Computed values

At the B3PW91 level, LaAg2InO4 [P-3m1] shows a computed E_g of 2.1 eV.

At the HSE06 level, MgHg4STe4 [Imm2] shows a computed E_g of 0.3 eV.

At the vdW-DF-cx level, CaZnGe [P4/nmm] (on the lattice of CaZnSn) shows a computed E_g of 0.0 eV.

According to SCAN+rVV10, ordered AgSn0.5Ge0.5Br3 [R3] has a computed E_g of 2.1 eV.

According to HSE06, SrBiAsO6 [P312] has a computed E_g of 3.4 eV.

At the HSE06+D3(BJ) level, Cu2SiO3 [Cmc21] (+1.6% biaxial strain in the (100) plane, other dimensions held) shows a computed E_g of 2.7 eV.

At the DD-r2SCANH level, AlBN2 [Pc] shows a computed E_g of 4.7 eV.

According to GGA-PBEsol, PbS2 [Pnnm] has a computed E_g of 0.5 eV.

At the r2SCAN-L level, ordered Sr0.5Ca0.5O2 [C2] (+3% biaxial strain in the (001) plane, other dimensions held) shows a computed E_g of 2.9 eV.

At the HSE06 level, ordered Cd0.25Zn0.75S [P3m1] shows a computed E_g of 2.7 eV. In the lab, Cd0.25Zn0.75S (alloy, P63mc) shows a band gap of 3.2 eV (film, optical absorption).

At the GLLB-SC level, GeSi5 [P3m1] (-1.5% biaxial strain in the (0001) plane) shows a computed E_g of 0.8 eV.

At the revTPSS level, InAl2NAs2 [Cm] shows a computed E_g of 0.0 eV.

At the r²SCAN level, Cd2ZnSeTe2 [Cm] shows a computed E_g of 1.1 eV.

At the HSE06 level, V6IrNi [Pm-3] shows a computed E_g of 0.0 eV.

At the DD-r2SCANH level, scheelite-type CaWO4 (+0.75% shear strain between [001] and [110]) (remark: doubtful: the cell may not be fully relaxed) shows a computed E_g of 7.0 eV.

At the HSE06 level, MgCuAs [P63/mmc] (remark: doubtful) shows a computed E_g of 0.2 eV.

At the CAM-B3LYP level, TiSnPtS6 [P3m1] (+1.8% shear strain between [1-100] and [11-20]) (remark: doubtful: the k-points may have missed a band edge, or a crossing of bands) shows a computed E_g of 3.5 eV.

At the HSE06 level, ordered Sc0.8Ga0.2N [I4/m] (on the lattice of Sc4InN5) shows a computed E_g of 1.7 eV.

At the DD-r2SCANH level, K2CaZnSTe2 [Cm] shows a computed E_g of 3.7 eV.

According to HSE06, ordered PbS0.25Se0.75 [R-3m] has a computed E_g of 0.8 eV.

At the M08-HX level, CsCd4As3 [P4/mmm] shows a computed E_g of 2.7 eV.

At the HSE06 level, SrMgSe2 [R-3m] (+1.5% biaxial strain in the (0001) plane, other dimensions held) shows a computed E_g of 3.0 eV.

According to HSE06, Pb4Ta2O9 [P63/m] has a computed E_g of 3.8 eV.

According to HSE06, La3O2S [P-3m1] (on the lattice of La3N2S) has a computed E_g of 0.0 eV.

At the HSE06 level, SrCaNi2Zn [Imm2] (on the lattice of SrCaPd2Zn) shows a computed E_g of 0.0 eV.

At the PBE0 level, Cd3Sc3As3SeS2 [Cm] shows a computed E_g of 3.0 eV.

At the HSE06 level, beta-SrCN2 (at 6 GPa) shows a computed E_g of 4.6 eV.

At the PBEsol+DMFT level, Fe4Ir [I4/m] shows a computed E_g of 0.0 eV.

According to HSE06, Ge2SeS2 [Cc] has a computed E_g of 2.2 eV.

According to evGW0@r2SCAN, CaC2-type BaO2 (-4.5% biaxial strain in the (110) plane, other dimensions held) has a computed E_g of 4.1 eV.

According to DD-r2SCANH, ZnIn2Te4 [P-42m] has a computed E_g of 1.6 eV. When ZnIn2Te4 (phase not stated) is measured, the band gap is 1.35 eV (300 K, indirect, unpolarized, reflection).

According to r2SCAN+SOC, Cr3Si-type Nb3Rh (+1.5% biaxial strain in the (001) plane) has a computed E_g of 0.0 eV. When unstrained Nb3Rh (Pm-3n) is measured, the band gap is 0 eV (a metal, no gap).